First-principles data

Crystal, Symmetry, System, Method, Remark, Result, experiment
N₂SiZn, R3̄m, -, MACE-MPA-0 (machine-learned potential), -, lowest Γ-point phonon frequency excluding acoustic modes (imaginary reported as negative) -94.14 cm⁻¹, -
MoSe₂Te₂W, P3m1, 0.5 GPa, PBE+D3(BJ), -, volume 21.6 Å3/atom, -
ReMoS2Te2, P3m1, +1% biaxial strain in the (0001) plane, PBE+D3(BJ), -, unit-cell edge length a 3.310 Å; cell parameter along the c axis 12.74 Å; crystallographic density D_x 8.260 g/cc; average distance from each atom to its closest neighbor 2.507 Å; shortest Mo–neighbor distance in the first coordination shell 2.416 Å; distance from Mo to its farthest first-shell neighbor 2.709 Å, -
Ga₂Ge₂O₅, P3̄m1, -, GW (G0W0 from PBE), -, calculated direct band gap 1.432 eV, -
tetragonal BaO₃Ti, P4mm, -0.8% isotropic strain within the (110) plane, DFT (r2SCAN), -, energy relative to the unstrained structure 1.822 meV/atom; half-trace of the in-plane stress tensor (compression negative) -2.401 GPa, -
CaZnSSe, P3m1, -, HSE06@PBE, -, calculated band gap 2.92 eV, -
Au5HI4, I4/mmm, -, rVV10, -, volume 31.9 Å3/atom, -
C₄Si₃Sn, P4̄3m, -, HSE06@PBE, -, calculated band gap 2.54 eV, -
TaSbO5, P1, P1 order with 67% unlike pairs, DFT (PBEsol), -, crystallographic density D_x 6.575 g/cc; average distance from each atom to its closest neighbor 1.931 Å; unit-cell edge length a 5.454 Å; unit-cell edge length b 6.778 Å; cell parameter along the c axis 8.591 Å, -
CuO₆Pb₂W, I4/m, -, DFT (PBE), -, density of states N(E) averaged over approximately E_F ± 0.2 eV 0.295 states/eV per atom, -
AlB₃N₄, Imm2, 4 GPa, r2SCAN+D3(BJ), -, volume 9.4 Å3/atom, -
TaW2MoS8, Pmm2, -1% uniaxial strain along [100], r2SCAN+rVV10, -, unit-cell edge length a 3.185 Å; unit-cell edge length b 12.32 Å; cell parameter along the c axis 5.590 Å; crystallographic density D_x 6.822 g/cc; average distance from each atom to its closest neighbor 2.413 Å; shortest W–neighbor distance in the first coordination shell 2.411 Å, -
As₄GdPt₃Ru₃, P6̄m2, -, PBE+U, -, formation enthalpy -0.40 eV atom⁻¹, -
AsBe₂K₂Sb, P6̄m2, -, PET-MAD-S 1.6 (machine-learned potential), -, lowest Γ-point phonon frequency excluding acoustic modes (imaginary reported as negative) 54.08 cm⁻¹, -
MgZrN2, R-3m, -, DFT (PBEsol), -, "crystallographic density D_x 5.268 g/cc; average distance from each atom to its closest neighbor 2.229 Å; unit-cell edge length a 3.200 Å; cell parameter along the c axis 15.31 Å; ⟨d_NN⟩ (Zr site, 6-fold coordination) 2.212 Å", -
Ge₄O₁₆Si₂SnZr, Cm, -, LAK, -, electron band mass 0.36 m_0, -
In2GaAlS6, R3, -, DFT (PBE), -, formation enthalpy -0.63 eV atom⁻¹, -
ZrCuSiAs, P4/nmm, +1% biaxial strain in the (001) plane, DFT (PBEsol), -, volume 15.9 Å3/atom, -
Ag₃AuI₄, P3m1, -, PBE+D3(BJ), -, volume 30.7 Å3/atom, -
Ge₄S₂SeTe, I4̄m2, 4 GPa, DFT (r2SCAN), -, volume 20.9 Å3/atom, -
AlNi, R3̄m, +4.5% isotropic strain within the (0001) plane, PET-MAD-S 1.6 (machine-learned potential), -, energy relative to the unstrained structure 31.25 meV/atom; half-trace of the in-plane stress tensor (compression negative) 8.114 GPa, -
Al₂Ga₂N₃P, Pmm2, -, rev-vdW-DF2, -, density of states N(E) averaged over approximately E_F ± 0.2 eV 0.041 states/eV per atom, -
MoS2, R3m, on the lattice of MoSe2, GLLB-SC, -, orientationally averaged effective hole mass (harmonic average) 0.810 m_0, "unstrained MoS2 (2H, P63/mmc): hole mass = 0.8 m_e (in the basal plane, 20 K, ARPES)"
PdSi, I4/mcm, -, DFT (PBE), doubtful: it includes the strain energy of another functional's geometry, formation enthalpy -0.40 eV atom⁻¹, PdSi (Pnma): formation enthalpy = -54 kJ/mol